The (110) surface plane of PdAl<sub>2</sub> [Fm-3m] (18.7 Å thick film) was studied in LDA (remark: doubtful: it includes the strain energy of another functional's geometry), where its surface energy γ equals 1.47 J/m².
Within HSE06, neutral antisite Se on the Ag sublattice in Rb<sub>2</sub>ThAg<sub>2</sub>Se<sub>4</sub> [C2/m] (27-atom supercell, elemental reference states) (remark: doubtful: it includes the strain energy of another functional's geometry) is found to have a formation energy E<sub>f</sub> of 1.65 eV.
Within TPSSh, In4Sb4Se3S [Cm] (remark: doubtful: it includes the strain energy of another functional's geometry) is found to have a mixing energy relative to InSbSe and InSbS in the Pm structure of -0.376 meV/atom.
A Re-for-Ni substitution in Ni<sub>2</sub>In<sub>3</sub> [P-3m1] (1 out of 12) was studied in AM05, where its electronic density of states near the Fermi level (within about 0.4 eV) equals 0.438 states/eV per atom.
A Hg-for-In substitution in InGa<sub>3</sub>Al<sub>2</sub>As<sub>6</sub> [P1] (1 out of 4) was studied in AM05 (remark: doubtful: it includes the strain energy of another functional's geometry), where its substitution energy E<sub>sub</sub> equals 0.65 eV.
L21 TaNi<sub>2</sub>Ga was studied in r2SCAN, where its ΔH<sub>f</sub> equals -0.37 eV atom⁻¹.
The (010) surface plane of Hg<sub>3</sub>S<sub>2</sub>Se [Cc] (6.3 Å thick film) was studied in PBEsol, where its VBM depth below vacuum equals 5.44 eV.
The (100) surface plane of CaCl2-type PtO<sub>2</sub> (6.7 Å thick film) was studied in PBEsol, where its calculated bandgap energy equals 0.00 eV. Experimentally, PtO2 (P-3m1) has a band gap of 1.3 eV (film, optical).
A Nb-for-Ti substitution (site 2 of 2) in Ti<sub>4</sub>GaC<sub>2</sub>Se [P-6m2] (1 out of 16) was studied in r²SCAN+SOC, where its electronic density of states near the Fermi level (within about 0.4 eV) equals 0.321 states/eV per atom.
A (0001)-cut slab of Mg<sub>4</sub>PdAu<sub>2</sub> (film thickness ~15 Å, plane indexed on the ordered lattice) was studied in HSE06, where its calculated bandgap energy equals 0.00 eV.
The (11-20) surface of Co2BiO6 [P-31m] (7.3 Å film) was studied in r2SCAN, where its average nearest-neighbor distance equals 1.825 angstrom, its vertical distance between the film's topmost and bottommost nuclei equals 6.870 angstrom and its shortest nearest-neighbor distance equals 1.655 angstrom.
Within PBEsol, the neutral O interstitial in CdZn<sub>3</sub>S<sub>3</sub>Se [Cm] (32-atom supercell, elemental reference states) is found to have a formation energy E<sub>f</sub> of 0.04 eV.
A Ta-for-vanadium substitution (13-fold site) in V<sub>3</sub>Pd<sub>2</sub> [I4/mmm] (1 out of 15) was studied in HSE06, where its substitution energy E<sub>sub</sub> equals -0.10 eV.
Within PBEsol, Ta<sub>2</sub>MnFe [P4/mmm] is found to have a calculated bandgap energy of 0.00 eV.
A neutral Cd-site vacancy in CdZn<sub>3</sub>S<sub>2</sub>Se<sub>2</sub> [R3m] (simulation box of 32 atoms) was studied in vdW-DF-C09 (remark: doubtful: the moment doesn't fit the electron count, so bands are partly filled on this k-mesh), where its total spin moment per cell equals 0.851 μB and its largest on-site spin moment equals 0.159 μB.
The (11-20) surface plane of Al<sub>2</sub>WO<sub>6</sub> [P-31m] (9.5 Å thick film) was studied in LDA (remark: doubtful: it includes the strain energy of another functional's geometry), where its surface energy γ equals 1.79 J/m².
A Mn-for-Pt substitution (site 3 of 3) in Pt<sub>5</sub>Pd<sub>2</sub>Zn [Pbam] (with 10% manganese) was studied in r²SCAN+rVV10, where its electronic density of states near the Fermi level (within about 0.4 eV) equals 0.877 states/eV per atom, its spin polarization P close to the Fermi level equals 0.08 %, its total spin moment per cell equals 5.383 μB and its largest on-site spin moment equals 4.160 μB.
The (0001) surface of Ca3WN3 [P63/m] (7.5 Å film) was studied in HSE06, where its calculated bandgap energy equals 0.00 eV.
InBN<sub>2</sub> [I-42d] was studied in LDA (remark: doubtful), where its hole conductivity effective mass (directional harmonic mean) equals 0.506 m₀.
Within r2SCAN, a P-for-Sb substitution in Na<sub>2</sub>AuSb [Cmcm] (1 out of 8) is found to have a substitution energy E<sub>sub</sub> of 0.05 eV.
Within PET-OMat-S+D3(BJ) (machine-learned potential), Si substituting for Al in AuAlS2 [Ibam] (1 in 8) is found to have a substitution energy E<sub>sub</sub> of 1.78 eV.
Ca2Pd6Sn [P-3m1] was studied in r2SCAN, where its lattice parameter a equals 5.724 angstrom, its length of lattice vector c equals 6.010 angstrom, its theoretical density equals 8.154 g/cm^3, its average nearest-neighbor distance equals 2.683 angstrom and its shortest nearest-neighbor distance equals 2.592 angstrom.
A neutral Ni-site vacancy (next to 4 B, 4 Fe and 7 Ni) in FeNi<sub>3</sub>B<sub>2</sub> [C2] (36-atom supercell, elemental reference states) was studied in r2SCAN (remark: doubtful: it includes the strain energy of another functional's geometry), where its formation energy E<sub>f</sub> equals 1.51 eV.
NbMoS<sub>2</sub>Se<sub>2</sub> [Imm2] was studied in optB88-vdW (remark: doubtful: it includes the strain energy of another functional's geometry), where its ΔH<sub>f</sub> equals -0.94 eV atom⁻¹.